At the DFT-PBEsol level, L12 PtCu3 (biaxially strained by +0.75% in the (111) plane) (remark: doubtful) shows an electrical resistivity at 300 K of 3.4 μΩ·cm. Measurements on unstrained PtCu3 (Pm-3m) find a resistivity of 2.7 μΩ cm (298 K, ordered, phonon part only). At the DFT-PBEsol level, α-MgH2 (P42/mnm) (+1% strain applied along the [110] axis) (remark: doubtful) shows a stress along the uniaxial loading direction (positive for tension) of 0.945 GPa. At the DFT-PBE level, LaIn3 (Pm-3m) shows a volume per atom of 27.8 Å³/atom. At the PBE0@PBE level, wurtzite ZnS (P63mc) (-0.75% biaxial strain in the (0001) plane) shows a theoretical E_gap of 4.23 eV. In the lab, unstrained ZnS (P63mc) shows a band gap of 3.87 eV. According to DFT-PBEsol, SrAlSiH (P3m1) (-2.25% biaxial strain in the (0001) plane) has an elastic stiffness constant C33 of 67.52 GPa, an elastic stiffness constant C44 of 46.48 GPa, a strain energy E_s of 10.92 meV atom⁻¹, an average in-plane stress (tensile positive) of -4.247 GPa, a Poisson's ratio ν_H in the Hill approximation of 0.212 and a longitudinal wave velocity of the polycrystalline aggregate of 6.093 km s⁻¹. At the rev-vdW-DF2 level, NaSrAs (P-62m) shows a formation energy from the elements of -0.89 eV/atom. At the DFT-PBEsol level, trigonal Ti2C (R-3m) shows a mass per unit volume of 4.645 g/cm3, an average nearest-neighbor distance ⟨d_NN⟩ of 2.095 Å, an a-axis length of 3.053 Å, a cell length c of 14.31 Å and an average nearest-neighbor distance at the 3-coordinate Ti site of 2.095 Å. According to DFT-r2SCAN, bcc V (at 8 GPa) has a density of states N(E) averaged over approximately E_F ± 0.2 eV of 1.595 states/eV per atom, a ⟨v_F⟩ of 4.322 10⁵ m/s, an orientationally averaged unscreened plasma frequency of 8.552 eV and a ⟨ρλ⟩ (orientational average) of 3.398 10⁻¹⁶ Ω m². As measured, V (Im-3m) at ambient pressure has a plasma energy of 4.92 eV (from infrared Drude fit, optical). At the DFT-PBEsol level, rock-salt InSb (Fm-3m) shows a theoretical E_gap of 0.00 eV. In the lab, InSb (F-43m) shows a band gap of 0.17 eV (298 K, direct). At the DFT-HSE06 level, cubic Mg2Si (+3% strain applied along the [001] axis) shows a theoretical minimum vertical band gap of 2.403 eV. Experiment gives unstrained Mg2Si (fluorite, Fm-3m) a smallest direct gap of 2.1 eV (Γ15 to Γ1 transition, from optical spectra). According to DFT-PBE, AlAg (R-3m) has a density of states N(E) averaged over approximately E_F ± 0.2 eV of 0.339 states/eV per atom and a ⟨v_F⟩ of 10.23 10⁵ m/s. According to GFN1-xTB (tight binding), cubic BAs (F-43m) (at 12 GPa) has a volume per atom of 12.2 Å³/atom. Experimentally, BAs (F-43m) at ambient pressure has a volume of 13.63 Å³/atom (diffraction). At the DFT-PBE level, tetragonal PdO (remark: without LO-TO splitting) shows a highest phonon wavenumber at q = 0 (without LO–TO splitting) of 567 cm^-1. In the lab, PdO (P42/mmc) shows a highest zone-centre phonon of 651 cm⁻¹ (single crystal, polarized Raman scattering). According to non-SCC DFTB (tight binding), α-quartz SiO2 (P3121) has a volume per atom of 12.3 Å³/atom. Experiment gives it a volume of 12.57 Å³/atom (diffraction). At the DFT (LDA) level, fluorite CdF2 shows an orientationally averaged effective hole mass (harmonic average) of 2.731 mₑ. According to DFT (LDA), LiAg2Al (Fm-3m) has a theoretical E_gap of 0.00 eV. According to PET-OMAD-S (machine-learned potential), AlH3 (R-3c) has a volume per atom of 8.0 Å³/atom. In the lab, AlH3 (Pnnm) shows a volume of 9.52 Å³/atom (293 K, diffraction). At the GW (G0W0@PBE) level, AlBAs2 (P-4m2) (at 4 GPa) shows a theoretical E_gap of 1.13 eV. According to DFT-PBEsol, rutile GeO2 (P42/mnm) has an elastic stiffness constant C44 of 142.0 GPa, a Poisson's ratio ν_H in the Hill approximation of 0.258, a longitudinal wave velocity of the polycrystalline aggregate of 8.134 km s⁻¹, an aggregate shear-wave velocity V_S of 4.646 km s⁻¹ and an elastic Debye temperature θ_D of 727.7 K. As measured, it has a C44 of 161.5 GPa (single crystal, ultrasonics), a Poisson's ratio of 0.26 (tetragonal), a longitudinal speed of sound of 8.56 km/s (rutile, 298 K), a transverse speed of sound of 4.9 km/s (rutile, 298 K) and a Debye temperature of 870 K (tetragonal). At the DFT-PBEsol level, PtAu (P4/mmm) shows a volume per atom of 15.9 Å³/atom. At the DFT (LDA) level, B2 NiGa shows a density of states N(E) averaged over approximately E_F ± 0.2 eV of 0.414 states/eV per atom and a ⟨v_F⟩ of 7.466 10⁵ m/s. According to DFT-PBEsol, Na4IF3 (Pm-3m) has an orientationally averaged effective hole mass (harmonic average) of 1.414 mₑ, a G_H of 15.69 GPa, an E_VRH of 39.48 GPa, a highest Γ-point phonon frequency of the simulation cell of 355.3 cm^-1, a Poisson's ratio ν_H in the Hill approximation of 0.258 and a longitudinal wave velocity of the polycrystalline aggregate of 4.080 km s⁻¹. According to DFT-PBEsol, antifluorite Mg2Sn (biaxially strained by -1% in the (001) plane) has a density of states N(E) averaged over approximately E_F ± 0.2 eV of 0.081 states/eV per atom, a strain energy E_s of 1.355 meV atom⁻¹ and an average in-plane stress (tensile positive) of -0.859 GPa. At the DFT-r2SCAN level, Ag2CuAl (P3m1) shows a volume per atom of 15.4 Å³/atom. At the rigid-ion Morse (force field) level, rutile SnO2 (biaxially strained by -1% in the (001) plane) shows a strain energy E_s of 3.070 meV atom⁻¹ and an average in-plane stress (tensile positive) of -4.191 GPa. According to DFT-r2SCAN, B1 CaS (at 1 GPa) has a volume per atom of 22.8 Å³/atom. As measured, CaS (Fm-3m) at ambient pressure has a volume of 23.03 Å³/atom (diffraction). According to HSE03, zinc-blende CdTe (F-43m) (at 3 GPa) has a theoretical E_gap of 1.49 eV. Experiment gives CdTe (zinc blende, F-43m) at ambient pressure a band gap of 1.5 eV. According to revPBE+D3(BJ), hcp Cd (P63/mmc) has a density of states N(E) averaged over approximately E_F ± 0.2 eV of 0.246 states/eV per atom, a ⟨v_F⟩ of 13.13 10⁵ m/s, an orientationally averaged unscreened plasma frequency of 8.019 eV, an in-plane Drude plasma frequency of 7.615 eV, an intraband plasma energy for polarisation parallel to the c axis of 8.770 eV and a ⟨ρλ⟩ (orientational average) of 11.95 10⁻¹⁶ Ω m². At the PET-OMAD-S (machine-learned potential) level, CdMgTe2 (R3m) shows an elastic stiffness constant C44 of 9.10 GPa, a Poisson's ratio ν_H in the Hill approximation of 0.369, a longitudinal wave velocity of the polycrystalline aggregate of 3.308 km s⁻¹, an aggregate shear-wave velocity V_S of 1.506 km s⁻¹ and an elastic Debye temperature θ_D of 156.4 K. At the WC level, Ti2MoCN2 (P3m1) (remark: doubtful: it includes the strain energy of another functional's geometry) shows a formation energy from the elements of -1.36 eV/atom. At the DFT-PBEsol level, D022-TiGa3 (biaxially strained by -0.5% in the (001) plane) shows a volume per atom of 15.1 Å³/atom. Experiment gives unstrained TiGa3 (I4/mmm) a volume of 15.75 Å³/atom (diffraction). According to PET-OMat-S+D3(BJ) (machine-learned potential), rock-salt NaF (Fm-3m) has a volume per atom of 12.3 Å³/atom. In experiments on NaF (Fm-3m), the volume is 12.49 Å³/atom (341 K, diffraction).